Calculated properties

Ge2InSbTe5 in P3m1, Al substituting for Ge (site 1 of 2), 1 out of 8 by rVV10 => density of states within about 0.4 eV of the Fermi level 0.333 states/eV per atom
ZrTaMo (010) in Cmmm, 13.9-Å-thick slab by GGA-PBE => work function 4.21 eV
Cs3P2Br7Cl2 in Cm by GGA-PBEsol => energy of formation -1.20 eV/atom
Hf3TiC4 in R-3m by GGA-PBE => density of states within about 0.4 eV of the Fermi level 0.158 states/eV per atom
Mg2PCl (11-20) in P3m1, 5.9-Å-thick slab by GGA-PBE => mean distance to the nearest neighbour 2.481 Å, distance between the film's outermost nuclei 4.917 Å, shortest distance between two atoms 2.447 Å
wurtzite GaN (10-10) in P63mc, 8.3-Å-thick slab by GGA-PBE (remark: doubtful: it includes the strain energy of another functional's geometry) => surface energy 1.61 J/m2
cotunnite-type PbF2 (010), 9.6-Å-thick slab by r²SCAN => calculated band gap 4.68 eV; vs experiment: bulk PbF2 (Fm-3m): band gap = 5.84 eV (298 K, reflectance)
Hf3ZrC2N2 in Pmm2, neutral Hf vacancy (site 3 of 3), 32-site supercell by r²SCAN => mean outward shift of the defect site's first shell of neighbours 0.124 Å, largest shift of a host atom 0.138 Å
YSc2N3 in Immm, (010) surface, 4.7 Å film by revPBE (remark: doubtful: it includes the strain energy of another functional's geometry) => surface energy 0.95 J/m2
Ba7Ga4As9 in Pmmn by GGA-PBE => density of states within about 0.4 eV of the Fermi level 0.083 states/eV per atom
Y2Sc2InN5 in R3m, Sn substituting for In, 1 out of 4 by r²SCAN (remark: doubtful) => substitution energy 0.55 eV
GaAlO3 (11-20) in R3c, 9.9-Å-thick slab by GGA-PBE => electron affinity 4.93 eV
CsCl-type CoSi in Pm-3m, (110) surface, 11.7 Å film by GGA-PBE => net moment 0.23 μB/atom
ZnCo3Br8, nanosheet by DFT-LDA => net moment 0.75 μB/atom
Na2TaNbS6 in R3 by MACE-MPA-0 (machine-learned potential) => volume 22.2 Å³/atom
Sc2InAl2N5 in R3m, Co substituting for Al (site 2 of 2), 1 out of 8 by AM05 (remark: doubtful: it includes the strain energy of another functional's geometry) => substitution energy 3.14 eV